DFT results

compound  symmetry  system  functional  remark  result  lab value
AlSbO3  R-3  -  r2SCAN+rVV10  -  K_0 49 GPa  -
popovite (Cu₅O₂(AsO₄)₂)  -  temperature: 300, grain: 20, mass of: As, mass: 50.9  Boltzmann equation in r2SCAN+U, with As's mass set to 50.9  without scattering by spins  r2SCAN+U Boltzmann-transport lattice thermal conductivity κ_lat at 300 K, averaged over x, y and z, with the mass of one element artificially changed 2.82 W m-1 K-1; κ_L along the highest-κ_L direction with one element's mass modified (BTE, r²SCAN+U, 300 K) 4.09 W m-1 K-1; lattice thermal conductivity along the least conductive direction at 300 K (BTE, r2SCAN+U, atomic mass of one element modified) 1.58 W m-1 K-1; max/min anisotropy of κ_lat at 300 K from the r2SCAN+U phonon BTE with mass substitution on one element 2.60; r2SCAN+U BTE mean phonon thermal conductivity κ_ph at 300 K with no isotope disorder and the mass of one element substituted 2.83 W m-1 K-1; a-axis phonon thermal conductivity κ_ph at T = 300 K (Boltzmann transport, r2SCAN with Hubbard U, one element's mass artificially changed) 3.51 W m-1 K-1  -
HfZr₃N₄  P-3m1  -  r2SCAN, at 300 K with vibrations  -  vibrationally corrected r²SCAN volume at 300 K 12.09 Å3/atom  -
LiPa₃O₈  Pm-3m  -  HSE  -  magnetization M 0.00 Bohr magnetons per atom  -
LaGaTe₂  R-3m  temperature: 900, bands: hse06, carriers: electrons, doping: 19  perturbation theory (r2SCAN)  -  ε_∞ (AMSET input) 9.9  -
HgIn4P4S  R3m  -  r²SCAN  -  thermal-conductivity-weighted median phonon mean free path at 300 K from r2SCAN BTE calculations 26.7 nm; four-phonon contribution to the total scattering rate of heat-carrying phonons at 300 K (BTE, r2SCAN) 25.1 %  -
HgGaAlSe₄  I-4  -  r2SCANh  -  magnetization M 0.00 Bohr magnetons per atom  -
Ge₈Se₇S  P-1  -  r2SCAN+rVV10  -  theoretical band-gap energy 1.07 eV  -
orthorhombic perovskite magnesium metagermanate  -  -  r²SCAN  -  theoretical band-gap energy 3.94 eV  MgGeO3 (Pbca): optical gap 5.68 eV (polycrystal, 295 K, diffuse reflectance)
Sc₂WO₆  P4₂/mnm  -  Boltzmann equation in r2SCAN  -  ratio of coherence conductivity κ_c to total lattice thermal conductivity κ_L at 300 K (BTE with the r2SCAN functional) 6.18 %; r2SCAN Boltzmann-transport lattice thermal conductivity anisotropy (highest/lowest direction) at 300 K 1.10; smallest principal value of the lattice thermal conductivity tensor at 300 K from the Boltzmann transport equation with r²SCAN 9.48 W m-1 K-1; mean phonon Γ/ω at 300 K (r2SCAN BTE) 2.30 %; r2SCAN BTE lattice thermal conductivity at 300 K, averaged over x, y and z 10.13 W m-1 K-1  -
2H-gallium(II) sulfide  -  -  Boltzmann equation in r2SCAN+rVV10  -  ratio of coherence conductivity κ_c to total lattice thermal conductivity κ_L at 300 K (BTE with the r2SCAN functional) 0.14 %; κ_lat anisotropy (most conductive over least conductive direction) at T = 300 K in r2SCAN with a dispersion correction 17.8; smallest principal value of the lattice thermal conductivity tensor at 300 K from the Boltzmann transport equation with r²SCAN 2.22 W m-1 K-1; mean phonon Γ/ω (r2SCAN+vdW, 300 K) 0.5 %; r2SCAN BTE lattice thermal conductivity at 300 K, averaged over x, y and z 27.10 W m-1 K-1  thermal conductivity 10 W/(m K) (single crystal, in the basal plane, 295 K, steady-state heat flow)
(101)-oriented arsenic pentasulfide surface  P2₁/c  -  r2SCAN+rVV10  -  surface energy γ 0.16 J m-2  -